DFT results

crystal	space group	case	theory	result	observed
Cs3P7	P4_1, no. 76	-	DFT-r2SCAN	formation energy from the elements -0.6 eV/atom	-
Sc4Bi3Se	R-3m	spin-orbit: if heavy	the Boltzmann equation for a metal (r²SCAN, scaled by Ziman's formula, with PBEsol's spin-orbit correction)	ρph(77 K) from Ziman's formula (r2SCAN, with any SOC correction) 10.13 micro-ohm cm	-
BiZr3Te	P2_1/m, no. 11	-	Meep, on r²SCAN+rVV10	WGP ER (λ = 193 nm) 20.9 dB; wire-grid polarizer transmittance at 193 nm 31 %	-
Pd5Mg2Y	I4/mmm, no. 139	(1 1 4) surface	DFT-r2SCAN	specific surface energy 1.3 J m-2	-
Ni6FeZr2	C2/m, no. 12	(2 0 -1) surface	DFT-r2SCAN	specific surface energy 2.2 J m-2	-
Pd5Si	C2/m	-	DFT-r2SCAN	cell volume per atom 15 A^3/atom	-
Ni5Ge3	C2/c	-	r²SCAN, harmonic	ω_max (r2SCAN) 321 cm^-1; lowest cell-doubling phonon frequency (r2SCAN, negative if imaginary) 52 cm^-1; r2SCAN first phonon gap ω_top/ω_bottom (no gap = 1) 1; 1D u_rms(Ge) at 0 K (r2SCAN) 0.0408 Å; r2SCAN Ge-projected mean phonon frequency ⟨ω⟩ 174 cm^-1; r²SCAN average force constant of germanium 153 N/m	-
byströmite (magnesium antimonate)	-	temperature: 300, mass of: Mg, mass: 121.8	Boltzmann equation in r²SCAN, with Mg's mass set to 121.8	relative coherence contribution to the lattice thermal conductivity at 300 K (BTE, r2SCAN, one element's mass changed) 0.93 %; Γ_4ph/Γ_total of heat-carrying phonons at 300 K (r2SCAN, BTE, mass of one element changed) 3.8 %; mean free path above which phonons carry half of the heat at 300 K (Boltzmann transport equation, r²SCAN, altered mass for one element) 110.1 nm; lattice thermal conductivity along the a axis at 300 K from the Boltzmann transport equation in r2SCAN with the atomic mass of one element changed 25.30 W/(m·K); κL along b at 300 K (r2SCAN, phonon BTE, modified mass for one element) 25.30 W/(m·K); c-axis lattice thermal conductivity at 300 K from the Boltzmann transport equation in r2SCAN with the atomic mass of one element altered 27.91 W/(m·K)	-
ScCu6O8	Fm-3m, no. 225	-	r²SCAN+U	ρ 4.85 g/cc; formation energy with respect to competing phases 49 meV/atom	-
Sc4SbTe4	C2/m	-	r²SCAN+rVV10	incompressibility 51 GPa	-
IrFe	P-6m2, no. 187	-	DFT-r2SCAN	magnetic moment per atom 0.0 μB per atom	-
1T-PtS2	P-3m1	-	r²SCAN+rVV10	lattice thermal conductivity along the a axis at 300 K from the Boltzmann transport equation with r2SCAN 126.89 W/(m·K); lattice thermal conductivity along the b axis at 300 K (BTE, r2SCAN) 126.89 W/(m·K); κL along c at 300 K (r2SCAN-BTE) 4.39 W/(m·K); phonon mean free path at 50% cumulative lattice thermal conductivity at 300 K (BTE, r2SCAN) 191.5 nm; κL (avg., isotopically pure, 300 K, r2SCAN-BTE) 88.26 W/(m·K); Γ_4ph/Γ_total of heat-carrying phonons at 300 K (r2SCAN, BTE) 3.8 %	PtS2 (P-3m1): thermal conductivity 85.6 W/(m K) (film, 4 nm, in the basal plane, 295 K, optothermal Raman)